DFT results

spinel Mg2GeO4, +0.75% biaxial strain in the (001) plane / GGA-PBEsol (remark: without LO-TO splitting) / top zone-centre optical mode: 734 1/cm; vs lab value: unstrained Mg2GeO4 (Fd-3m): highest zone-centre phonon = 777 cm⁻¹ (powder, Raman)
TaNb2CN2 (P-6m2) / r²SCAN (remark: without LO-TO splitting) / top zone-centre optical mode: 657 1/cm
TiWTaAl (F-43m, #216) / GGA-PBE (remark: without LO-TO splitting) / top zone-centre optical mode: 312 1/cm
Mg2Pb (Fm-3m) / GGA-PBEsol (remark: without LO-TO splitting) / top zone-centre optical mode: 204 1/cm
HfNbCN (P3m1, #156) / GGA-PBEsol (remark: without LO-TO splitting) / top zone-centre optical mode: 723 1/cm
rock-salt ScN (Fm-3m) / GGA-PBEsol (remark: without LO-TO splitting) / top zone-centre optical mode: 306 1/cm; vs lab value: ScN (Fm-3m): highest zone-centre phonon = 340.7 cm⁻¹ (film, spectroscopic ellipsometry)
rock-salt HfC (Fm-3m) / PET-OMAD-S (machine-learned potential) (remark: without LO-TO splitting) / top zone-centre optical mode: 401 1/cm
CrB-type CaSi (Cmcm) / PET-OMAD-S (machine-learned potential) (remark: without LO-TO splitting) / top zone-centre optical mode: 382 1/cm; vs lab value: CaSi (Cmcm): highest zone-centre phonon = 355.9 cm⁻¹ (film, micro-Raman at room temperature)
layered LiCoO2, +0.75% biaxial strain in the (0001) plane / RPBE (remark: without LO-TO splitting) / top zone-centre optical mode: 551 1/cm; vs lab value: unstrained LiCoO2 (R-3m): highest zone-centre phonon = 594 cm⁻¹ (powder, Raman mapping)
4H-Au (P63/mmc) / GGA-PBEsol (remark: without LO-TO splitting) / top zone-centre optical mode: 149 1/cm
D022 NbAl3, +2% uniaxial strain along [110] / GGA-PBEsol (remark: without LO-TO splitting) / top zone-centre optical mode: 364 1/cm
NiRuAl2 (P4/mmm, #123) / r²SCAN (remark: without LO-TO splitting) / top zone-centre optical mode: 391 1/cm
AlB2-type TiB2 (P6/mmm, #191), +1% biaxial strain in the (0001) plane / GGA-PBEsol (remark: without LO-TO splitting) / top zone-centre optical mode: 858 1/cm
O3-NaScO2 (R-3m, #166) / GGA-PBEsol (remark: without LO-TO splitting) / top zone-centre optical mode: 528 1/cm
RbN3 (P4/mmm), at 12 GPa / GGA-PBEsol (remark: without LO-TO splitting) / top zone-centre optical mode: 2269 1/cm; vs lab value: RbN3 (I4/mcm) at ambient pressure: highest zone-centre phonon = 2008 cm⁻¹ (infrared)
layered LiNbO2, at 8 GPa / GGA-PBEsol (remark: without LO-TO splitting) / top zone-centre optical mode: 733 1/cm
Pt2Si (I4/mmm), at 6 GPa / RPBE (remark: without LO-TO splitting) / top zone-centre optical mode: 337 1/cm
antifluorite Li2Se / GGA-PBEsol (remark: without LO-TO splitting) / top zone-centre optical mode: 352 1/cm
B1 NaH, at 12 GPa / GGA-PBE (remark: without LO-TO splitting) / top zone-centre optical mode: 808 1/cm; vs lab value: NaH (Fm-3m) at ambient pressure: highest zone-centre phonon = 500.3 cm⁻¹ (powder, zone-centre TO phonon)
In4P3As (I-42m, #121) / GFN1-xTB (tight binding) (remark: without LO-TO splitting) / top zone-centre optical mode: 342 1/cm
NaCl / GGA-PBEsol (remark: without LO-TO splitting) / top zone-centre optical mode: 167 1/cm; vs lab value: NaCl (Fm-3m): highest zone-centre phonon = 164 cm⁻¹ (film, far-infrared transmission)
NbMo2CN2 (P-6m2) / PET-OMat-S (machine-learned potential) (remark: without LO-TO splitting) / top zone-centre optical mode: 615 1/cm
WSiC2 (P63mc, #186) / GGA-PBEsol (remark: without LO-TO splitting) / top zone-centre optical mode: 781 1/cm
Zn2STe (P-4m2, #115) / GGA-PBEsol (remark: without LO-TO splitting) / top zone-centre optical mode: 265 1/cm
SnSiO4 (I-4, #82) / GGA-PBEsol (remark: without LO-TO splitting) / top zone-centre optical mode: 938 1/cm
α-MoB2, at 8 GPa / PET-MAD-S 1.6 (machine-learned potential) (remark: without LO-TO splitting) / top zone-centre optical mode: 881 1/cm
rock-salt HfN, at 6 GPa / PET-OMAD-S (machine-learned potential) (remark: without LO-TO splitting) / top zone-centre optical mode: 529 1/cm
NaCl-type RbBr, at 1.5 GPa / GGA-PBEsol (remark: without LO-TO splitting) / top zone-centre optical mode: 105 1/cm; vs lab value: RbBr (Fm-3m): highest zone-centre phonon = 88 cm⁻¹ (film, far-infrared transmission)
TiVC2 (P4/mmm, #123) / GGA-PBEsol (remark: without LO-TO splitting) / top zone-centre optical mode: 695 1/cm
NaZnP (P4/nmm, #129) / PET-OMAD-S (machine-learned potential) (remark: without LO-TO splitting) / top zone-centre optical mode: 296 1/cm
cubic KTaO3, +2% biaxial strain in the (001) plane / GGA-PBEsol (remark: without LO-TO splitting) / top zone-centre optical mode: 535 1/cm; vs lab value: unstrained KTaO3 (Pm-3m): highest zone-centre phonon = 543 cm⁻¹ (powder, 300 K, infrared reflectivity)
AlZrC2 (R-3m, #166) / PET-OMat-S (machine-learned potential) (remark: without LO-TO splitting) / top zone-centre optical mode: 583 1/cm